When SnWO5 [Pmc21] (+1% biaxial strain in the (100) plane) is calculated with GGA-PBEsol, the lattice parameter along the a axis is 3.548 Å, the lattice parameter b is 5.238 Å, the lattice constant c is 12.68 Å, the theoretical density is 5.394 g cm⁻³, the mean nearest-neighbor separation is 1.861 Å and the longest O bond length in the first coordination shell is 2.031 Å.
When Na2InScF6 [Fm-3m] is calculated with GGA-PBEsol, the average volume per atom is 17.9 Å3/atom.
We ran GW (G₀W₀@PBE) on CaAl2ZrO6 [R32] (under an applied pressure of 4.5 GPa) and found that its calculated minimum direct energy gap is 5.604 eV.
We ran r²SCAN on ZrTa4C5 [C2/m] ((001) in-plane biaxial strain of +2.4%) and found that its longest Zr bond length in the first coordination shell is 2.349 Å and its strain component in the direction normal to (001) is -1.174 %.
When ordered W0.6Mo0.4 [Fmmm] ((001) in-plane biaxial strain of -3%) is calculated with GGA-PBE, the average volume per atom is 15.5 Å3/atom.
When SnSSe [C2/m] (-2.25% [010] uniaxial strain, lateral dimensions fixed) is calculated with HSE06@PBE, the calculated band gap Eg is 1.33 eV. As measured, SnSSe (alloy, P-3m1) has a band gap of 1.59 eV (nanostructure, diffuse reflectance).
When zirconium molybdate [C2/c] ((010) in-plane biaxial strain of -1.5%) is calculated with GGA-PBE, the average volume per atom is 13.3 Å3/atom. When unstrained ZrMo2O8 (C2/c) is measured, the volume is 13.00 Å³/atom (diffraction).
We ran GGA-PBE on Li2Au3F6 [C2/m] (remark: doubtful: the average over energy may be far from the value at the Fermi level itself, and can even change the other way) and found that its N(E) within ~0.4 eV of EF is 0.388 states/eV per atom.
When Ba2PbHf3O9 [P4/mmm] is calculated with LDA, the calculated band gap Eg is 3.24 eV.
When Ge2Si [C2/m] is calculated with PET-OMat-S (machine-learned potential), the frequency of the lowest Γ-point optical mode (negative values denote imaginary frequencies) is 88.53 cm-1.
When ordered BaZr0.5Ti0.5O3 [Pmm2] (under an applied pressure of 12 GPa) is calculated with HSE, the calculated minimum direct energy gap is 4.142 eV.
When Hf2VSnSe8 [P-3m1] is calculated with PBE+D3(BJ), the lattice parameter along the a axis is 3.680 Å, the lattice constant c is 23.82 Å, the theoretical density is 6.885 g cm⁻³ and the mean nearest-neighbor separation is 2.639 Å.
When AgPbLaTeO6 [F-43m] is calculated with GGA-PBE, the ΔHf is -1.31 eV/atom.
When layered perovskite potassium tetrafluoromanganate(II) is calculated with PBEsol+U, the max. atomic spin moment ms is 4.625 Bohr magnetons. As measured, it has an ordered moment of 4.54 μB (K2NiF4 type, single crystal, for Mn, 4.2 K, neutron scattering).
When Cs2InBiBrCl5 [I4mm] (-1.5% uniaxial strain along [001]) is calculated with GGA-PBE, the average volume per atom is 38.5 Å3/atom.
When SnGeS2 [P4/mmm] is calculated with GGA-PBE (remark: doubtful), the isotropic shear modulus μ (Hill approximation) is 36.86 GPa, the Hill-averaged Young's modulus is 91.19 GPa, the elastic modulus C11 is 103.4 GPa, the elastic modulus C12 is 55.02 GPa, the elastic modulus C13 is 14.28 GPa and the elastic modulus C33 is 146.0 GPa.
We ran LDA on HgFe2S4 [Fd-3m] and found that its N(E) within ~0.4 eV of EF is 0.965 states/eV per atom, its near-EF spin polarization is -58.17 % and its max. atomic spin moment ms is 0.811 Bohr magnetons.
We ran GGA-PBEsol on cubic LaAlO3 [Pm-3m] (-1.5% biaxial strain in the (110) plane) and found that its theoretical density is 6.769 g cm⁻³, its mean nearest-neighbor separation is 2.020 Å, its min. La–1NN distance is 2.627 Å, its longest La bond length in the first coordination shell is 2.689 Å and its strain component in the direction normal to (110) is 0.839 %. Measurements on unstrained LaAlO3 (pseudocubic perovskite, R-3c) find a density of 6.51 g/cm³ (single crystal, 298 K).
When YSbTeSe [R3m] is calculated with LDA, the average volume per atom is 28.0 Å3/atom.
We ran GFN1-xTB (tight binding) on ordered GaP0.5As0.25Sb0.25 [R3m] (in the In4P2AsSb lattice) and found that its frequency of the lowest Γ-point optical mode (negative values denote imaginary frequencies) is 38.07 cm-1.
When magnesium metagermanate [R32] is calculated with r²SCAN, the calculated minimum direct energy gap is 3.782 eV. Experimentally, MgGeO3 (Pbca) has an optical gap of 5.68 eV (polycrystal, 295 K, diffuse reflectance).
When NbW [I41/amd] is calculated with GGA-PBEsol, the N(E) within ~0.4 eV of EF is 0.693 states/eV per atom.
We ran r²SCAN on joegoldsteinite (manganese thiochromite) (remark: not the ground state) and found that its average volume per atom is 18.6 Å3/atom. Experiment gives it a volume of 18.45 Å³/atom (diffraction).
We ran GGA-PBEsol on GeSSe [P3m1] and found that its N(E) within ~0.2 eV of EF is 0.196 states/eV per atom.